DFT results

With HSE, we obtain for orthorhombic Ba2 Hg1 S3 (Pnma, No. 62) a volume of 28.6 Å³ per atom.

Calculations on V8Ga4BC3 (R3m) with PET-MAD-S 1.6 (machine-learned potential) yield a volume of 11.9 Å³ per atom.

Calculations on rhombohedral Cd4 Pb1 Te5 (R-3m, No. 166) (at 4.5 GPa) with MACE-MPA-0 (machine-learned potential) yield a volume of 27.7 Å³ per atom.

Calculations on cubic silver tetracyanoborate (P-43m, No. 215) (biaxial ε_∥ = -0.8%, (001) plane) with GAM yield a volume of 19.9 Å³ per atom.

With r²SCAN, we obtain for tetragonal Bi1 Ca1 In2 (P4/mmm, No. 123) a volume of 28.1 Å³ per atom.

With SevenNet-l3i5 (machine-learned potential), we obtain for UFeS3 (Cmcm) (+1.6% uniaxial strain along [001]) a volume of 16.7 Å³ per atom.

Calculations on tetragonal Cr1 In1 Pt2 (P4/mmm, No. 123) (biaxial ε_∥ = -2.4%, (001) plane) with MACE-MPA-0 (machine-learned potential) yield a volume of 16.1 Å³ per atom.

With r²SCAN, we obtain for Sc4P2Se3 (C2/m) a volume of 22.8 Å³ per atom.

With MACE-MPA-0 (machine-learned potential), we obtain for hexagonal S2 Tl1 Yb1 (P63/mmc, No. 194) (remark: doubtful: it relaxed to a cell whose proportions differ from the given one's by over 8%) a volume of 24.3 Å³ per atom.

With BEEF-vdW, we obtain for cubic Ni1 S1 Se1 (P213, No. 198) a volume of 16.7 Å³ per atom.

Calculations on Fe3PtSi4 (R3) with r²SCAN yield a volume of 11.7 Å³ per atom.

With GGA-PBEsol, we obtain for rock-salt CdS (Fm-3m) a volume of 19.6 Å³ per atom. In experiments on CdS (F-43m), the volume is 24.81 Å³/atom (diffraction).

Calculations on monoclinic Ag3 Ni1 Pt2 (C2/m, No. 12) with PET-OMat-S (machine-learned potential) yield a volume of 15.7 Å³ per atom.

Calculations on hexagonal Ge3 Zr5 (P63/mcm, No. 193) (at 6 GPa) with MACE-MPA-0 (machine-learned potential) yield a volume of 18.9 Å³ per atom.

Calculations on tetragonal Hf1 O4 W1 (I-4m2, No. 119) with vdW-DF3-opt1 yield a volume of 12.4 Å³ per atom.

Calculations on tetragonal Co1 Cu1 Ti4 (P4/mmm, No. 123) (biaxial ε_∥ = -0.5%, (110) plane) with GGA-PBEsol yield a volume of 14.2 Å³ per atom.

Calculations on monoclinic Al2 Ga1 In1 O6 (Cm, No. 8) with WC yield a volume of 10.4 Å³ per atom.

With HSE, we obtain for monoclinic Ag2 Cu1 Nb1 S3 Te1 (Cm, No. 8) (ordered Cm structure with 50% unlike-atom pairs) a volume of 27.0 Å³ per atom.

With r²SCAN+rVV10, we obtain for trigonal Ni1 Rh1 Ru4 (P3m1, No. 156) (at 5 GPa) a volume of 12.8 Å³ per atom.

With HSE06+D3, we obtain for triclinic C6H6In2Cl2Se4 (P-1, No. 2) (at 1 GPa) a volume of 17.1 Å³ per atom.

Calculations on trigonal S2 Se2 Ti1 W1 (P3m1, No. 156) with r²SCAN+D3(BJ) yield a volume of 19.8 Å³ per atom.

With r²SCAN, we obtain for rhombohedral C1 Cu1 P1 S1 (R3m, No. 160) (ordered R3m structure with 40% unlike-atom pairs) a volume of 19.6 Å³ per atom.

Calculations on tetragonal indium monosulfide (I4/mmm, No. 139) with r²SCAN yield a volume of 22.4 Å³ per atom. In experiments on InS (Pnnm), the volume is 23.29 Å³/atom (diffraction).

Calculations on cubic indium monotelluride (Fm-3m, No. 225) (uniaxially strained by -1.2% along [111]) with AM05 yield a volume of 29.7 Å³ per atom. In the lab, unstrained InTe (Fm-3m) shows a volume of 29.22 Å³/atom (diffraction).

With HSE, we obtain for monoclinic Ca2 Ga1 Ni2 Sn3 (Cm, No. 8) (at 0.5 GPa) a volume of 20.5 Å³ per atom.

Calculations on cubic Ag1 La1 Zn2 (Fm-3m, No. 225) with MACE-MPA-0 (machine-learned potential) yield a volume of 21.6 Å³ per atom.

Calculations on monoclinic C1 Ge6 Si5 (Pm, No. 6) (at 6 GPa) with GFN1-xTB (tight binding) yield a volume of 20.0 Å³ per atom.

Calculations on monoclinic Cd2 Sr1 Te4 Y1 (P2/m, No. 10) with r²SCAN yield a volume of 32.2 Å³ per atom.

With PET-OMat-S (machine-learned potential), we obtain for rhombohedral nickel oxide (R-3m, No. 166) a volume of 9.4 Å³ per atom. Experiment gives NiO (Fm-3m) a volume of 9.11 Å³/atom (diffraction).

Calculations on Nb3W2Mo3 (Immm) with PET-OMat-S (machine-learned potential) yield a volume of 16.7 Å³ per atom.

Calculations on tetragonal Cr1 Ni4 Pd2 Pt1 (P4/mmm, No. 123) with GGA-PBEsol (remark: not the ground state) yield a volume of 12.2 Å³ per atom.

Calculations on Al3Ga3S6TeSe2 (Cm) (+1% biaxial strain in the (001) plane) with GGA-PBEsol yield a volume of 23.4 Å³ per atom.